First-principles data

When trigonal Pd₂CuSn₂ (P3̄m1) is calculated with HSE06, the volume is 18.5 Å³/atom. When monoclinic SeOF₂ (P2₁/m) (pressure: 1 GPa) is calculated with HSE06+D3, the volume is 15.6 Å³/atom. In the lab, SeOF2 (Pca21) at ambient pressure shows a volume of 16.44 Å³/atom (diffraction).